When a (001)-cut slab of MgNaRbO$_2$ (thickness: approx. 9 Å, indexing: ordered cell, substitution: Tl for outermost Rb) is calculated with DFT-HSE06, the calculated band gap E$_g$ is 3.13 eV.
We ran PET-OMat-S (machine-learned potential) on a substitutional Cd impurity at the Pd site in A15 PdV$_3$ [Pm-3n, No. 223] (substitution level 1/8) and found that its ΔE$_{sub}$ is 1.77 eV.
When Sn substituting for Al in AlBiS2 [C2/m] (1 in 8) is calculated with rVV10, the density of states N(E) averaged over approximately E$_F$ ± 0.4 eV is 0.133 states/eV per atom.
We ran DFT-PBEsol on a neutral vacant Mn site in MnO [R-3m, No. 166] (biaxially strained by -3.6% in the (0001) plane, cell of 28 atoms) and found that its average displacement of first-nearest-neighbor atoms away from the defect site is 0.225 Å and its maximum host-atom displacement Δr$_{max}$ is 0.242 Å.
We ran DFT (LDA) on Al$_4$Ni$_2$CoTi [P4/mmm, No. 123] and found that its density of states N(E) averaged over approximately E$_F$ ± 0.4 eV is 0.589 states/eV per atom.
When the (001) surface of ScPtAl [Pnma] (11.3 Å film) is calculated with DFT-r2SCAN, the surface energy per unit area is 1.72 J m⁻².
When In2Se3S2 [Cm] is calculated with rev-vdW-DF2 (remark: doubtful), the hole conductivity effective mass (directional harmonic mean) is 0.376 m0.
In the lab, TiFe2Si (full Heusler L2_1, Fm-3m) shows a band gap of 0.4 eV (film, 300 K, optical absorption). We ran DFT (LDA) on the (110) surface of TiFe2Si [Fm-3m] (4.0 Å film) and found that its calculated band gap E$_g$ is 0.00 eV.
We ran DFT-HSE06 on the (001) surface of Ti$_2$Hf$_2$N$_3$ [C2/m, No. 12] (15.2 Å thick film) and found that its calculated band gap E$_g$ is 0.00 eV.
When a substitutional P impurity at the S site (next to 1 Mo and 2 Ti) in Mo$_3$TiS$_2$Se$_6$ [Cm, No. 8] (substitution level 1/4) is calculated with HSEsol, the density of states N(E) averaged over approximately E$_F$ ± 0.4 eV is 0.228 states/eV per atom.
When SnSTe [Imma, No. 74] is calculated with DFT-HSE06, the calculated band gap E$_g$ is 0.00 eV.
When Al$_9$Nb$_2$Ta [C2/m, No. 12] is calculated with DFT-r2SCAN, the cell parameter a is 9.365 Å, the cell parameter along the b axis is 3.831 Å, the cell length c is 11.48 Å, the D$_{calc}$ is 5.380 g/cm^3, the average nearest-neighbor distance ⟨d$_{NN}$⟩ is 2.708 Å and the conventional-cell β is 114.0 deg.
When a substitutional Zr impurity at the Hf site in Al$_2$Pt$_4$HfSc [P-6m2, No. 187] (substitution level 1/4) is calculated with DFT-r2SCAN, the cell parameter a is 4.242 Å, the cell length c is 8.714 Å, the ⟨d$_{NN}$⟩ (dopant site, 8-fold coordination) is 2.854 Å and the change in cell volume per atom is 0.219 %.
When a substitutional In impurity at the Mg site (site 1 of 2) in β-MoMgO$_4$ (substitution level 1/4) is calculated with DFT-PBEsol, the net magnetic moment of the simulation cell (spin only) is 0.992 μB and the maximum atom-resolved spin moment is 0.176 μB.
We ran SevenNet-0 (machine-learned potential) on the (11-20) surface of ReBaF$_6$ [R-3m, No. 166] (7.5 Å thick film) and found that its surface energy per unit area is 0.11 J m⁻².
When a substitutional Te impurity at the Cu site in infinite-layer CuCaO$_2$ (substitution level 1/8) is calculated with rev-vdW-DF2+U, the density of states N(E) averaged over approximately E$_F$ ± 0.4 eV is 0.133 states/eV per atom.
When the (110) surface of Nb$_4$TaCN$_4$ [I4mm, No. 107] (6.6 Å thick film) is calculated with DFT-HSE06, the calculated band gap E$_g$ is 0.00 eV.
We ran HSE12 on the (101) surface of ZnFeTa$_4$ [P4/mcc, No. 124] (5.8 Å thick film) (remark: doubtful: it includes the strain energy of another functional's geometry) and found that its surface energy per unit area is 2.78 J m⁻².
When the (010) surface of TaTiO$_4$ [P2/c, No. 13] (5.6 Å thick film) is calculated with DFT-r2SCAN, the surface energy per unit area is 0.97 J m⁻².
When the (010) surface of Sc$_6$Ge$_2$PTe$_3$ [C2/m, No. 12] (5.9 Å thick film) is calculated with DFT (LDA), the work function is 4.16 eV.
We ran DFT-r2SCAN on a (001)-cut slab of VNb$_2$C$_2$ (with a thickness of about 11 Å, orientation given in the ordered crystal's own axes) and found that its density of states N(E) averaged over approximately E$_F$ ± 0.2 eV is 0.605 states/eV per atom.
When AuAgAsPO$_4$ [Pm, No. 6] is calculated with r²SCAN+D3(BJ), the hole conductivity effective mass (directional harmonic mean) is 0.277 m0.
When C15 Ni$_2$Yb is calculated with DFT-r2SCAN, the density of states N(E) averaged over approximately E$_F$ ± 0.4 eV is 0.731 states/eV per atom.
When a substitutional Sn impurity at the Pb site (site 1 of 8) in ordered PbS$_{0.375}$Se$_{0.375}$Te$_{0.25}$ [Pm, No. 6] (substitution level 1/16) is calculated with DFT-HSE06, the ΔE$_{sub}$ is 0.42 eV.
When Pb substituting for Sb in PdNiSb [F-43m] (1 in 8) is calculated with TPSS, the density of states N(E) averaged over approximately E$_F$ ± 0.4 eV is 0.682 states/eV per atom.
Experiment gives undoped SiO2 (phase not stated) a band gap of 9.0 eV (300 K). When a neutral vacant Si site (site 2 of 2) in JBW-type SiO$_2$ (36 atoms/cell) is calculated with DD-RSH-CAM (remark: doubtful), the calculated widest DOS gap near the Fermi level E$_F$ is 8.760 eV.
When Mn5Si3-type Y$_5$Si$_3$ is calculated with HSEsol, the density of states N(E) averaged over approximately E$_F$ ± 0.4 eV is 0.433 states/eV per atom.
When a neutral H interstitial defect in Al$_2$Y$_6$N [Fm-3m, No. 225] (36-atom supercell, elemental reference states) is calculated with MS-PBEl (remark: doubtful: it includes the strain energy of another functional's geometry), the E$_{form}$ is -0.76 eV.
When the (11-20) surface of Co$_2$La [P6/mmm, No. 191] (5.8 Å thick film) is calculated with PBEsol+SOC, the density of states N(E) averaged over approximately E$_F$ ± 0.2 eV is 1.471 states/eV per atom, the maximum atom-resolved spin moment is 1.272 μB and the largest single-atom μ$_{orb}$ (magnitude) is 0.116 μB.
We ran r²SCAN+SOC on a neutral H interstitial defect in AlRh$_3$La$_2$ [R-3m, No. 166] (24-atom supercell, elemental reference states) and found that its E$_{form}$ is -0.07 eV.
When a neutral H interstitial defect in Cr$_7$W [R-3m, No. 166] (supercell of 32 atoms, under chromium-rich conditions) is calculated with DFT-r2SCAN (remark: doubtful: the cells may be in different spin or electronic states, so their differences needn't come from the stated change), the E$_{form}$ is -4.02 eV.
When MnCu$_4$Te$_4$ [I-42m, No. 121] is calculated with DFT-r2SCAN, the calculated band gap E$_g$ is 0.00 eV.